Calculated properties

CsRu4As3 [P4/mmm]
functional: r²SCAN+rVV10
density ρ: 7.63 g/cm³
signed distance to the hull of all other phases (positive above): 162 meV atom⁻¹
cohesive energy (E_coh): 4.82 eV per atom
Fermi-level density of states: 0.98 per eV per atom

LaO₄Ta [C2/c]
functional: r2SCAN
average volume per atom: 13.8 Å³/atom
measured: LaO4Ta (Cmc21): volume = 13.61 Å³/atom (diffraction)

AsGeInO₆ [P312]
functional: r2SCAN
average volume per atom: 10.5 Å³/atom

Al₃CuZr [P4/mmm]
functional: r2SCAN
enthalpy of formation: -0.42 eV per atom

AcSBr [P63mc]
functional: r²SCAN+rVV10
average volume per atom: 32.4 Å³/atom

Mg2CoNi2Si [C2/m], (001) surface
functional: r2SCAN
surface energy γ: 1.85 J m⁻²

monoclinic LaNbO₄
functional: r2SCAN
total magnetic moment per atom: 0.00 μB/atom

KLaSe2 [R-3m]
functional: r2SCAN
density ρ: 4.30 g/cm³
signed distance to the hull of all other phases (positive above): -124 meV atom⁻¹
cohesive energy (E_coh): 4.57 eV per atom

SiCl₄
functional: our DFT code (PBE-D3)
lattice energy (U): 47.9 kJ mol⁻¹
density ρ: 1.95 g/cm³

NPThZn [R3̄m]
functional: r²SCAN+rVV10
average volume per atom: 18.0 Å³/atom

BaO₂Zn [P3₁21]
functional: r²SCAN+rVV10
theoretical energy gap: 2.82 eV

Bi₃LuO₆ [R3̄]
functional: r2SCAN
depth of the electron polaron state below the conduction band minimum: 1.94 eV
E_ST (electron): 0.48 eV

A15 Mo₃Si (2 1 1) surface [Pm3̄n]
functional: r2SCAN
E_vac − E_F: 4.24 eV

IrPtSi3 [Pnma], (301) surface
functional: r2SCAN
surface energy γ: 1.70 J m⁻²

Si layer (1.9 µm, 2×10^14 cm^-3 doping) with Te–Ga defect pairs
functional: VASP (PBE, one k-point)
first level above the valence band edge: 0.836 eV
depth of the last level below the conduction band edge: 0.318 eV
common logarithm of the dark current: -19.6 A/cm²

germanium containing 10^20.7 gallium atoms per cm³ and grown at 720 °C
functional: our DFT code (r²SCAN)
remark: an upper limit
log10 of the compensating charge concentration in cm⁻³: 12

B₄LaPt₄ [P4₂/n]
functional: r2SCAN
theoretical energy gap: 0.00 eV

delafossite AgLuO₂
functional: r²SCAN+rVV10
enthalpy of formation: -2.50 eV per atom

Cl₃La₂N [Ibam]
functional: r2SCAN
total magnetic moment per atom: 0.00 μB/atom

Cu₂SiTe₄Zn [I4̄2m]
functional: HSE06+D3
total magnetic moment per atom: 0.00 μB/atom

AsLa₂ [I4/mmm]
functional: PBE
enthalpy of formation: -0.98 eV per atom

AgCaSb (0 0 1) surface [P4/nmm]
functional: r²SCAN+rVV10
surface energy γ: 0.56 J m⁻²

I₆Mg₂Zn [P3̄1m]
functional: a fit to the RPA's screening (on r²SCAN's bands)
screening wavenumber: 1.18 Å⁻¹

Br₆Ca₂Hg [R3̄]
functional: HSE06
theoretical minimum direct energy gap: 3.44 eV

Au₂Mg (1 0 3) surface [I4/mmm]
functional: r2SCAN
surface energy γ: 1.03 J m⁻²

Be3Te2Se [Cmc21]
functional: HSE06
theoretical minimum direct energy gap: 3.24 eV
density ρ: 4.89 g/cm³
signed distance to the hull of all other phases (positive above): 26 meV atom⁻¹

KPbBiF6 [Imm2]
functional: r2SCAN
average volume per atom: 16.8 Å³/atom

Ca6AlSbO2 [P4/mmm], (100) surface
functional: r2SCAN
surface energy γ: 0.90 J m⁻²

ClGdO [R3̄m]
functional: r2SCAN
total magnetic moment per atom: 0.00 μB/atom

Mg₄N₁₂P₆S (1 0 0) surface [I4̄3m], alternative termination
functional: r2SCAN
remark: may be polar
surface energy γ: 2.30 J m⁻²

Cd₂K₁₀O₇ [P1̄]
functional: r2SCAN
density ρ: 2.94 g/cm³
signed distance to the hull of all other phases (positive above): 53 meV atom⁻¹
cohesive energy (E_coh): 2.82 eV per atom

Ba2LaYPd4 [Pmm2]
functional: r2SCAN
average volume per atom: 27.7 Å³/atom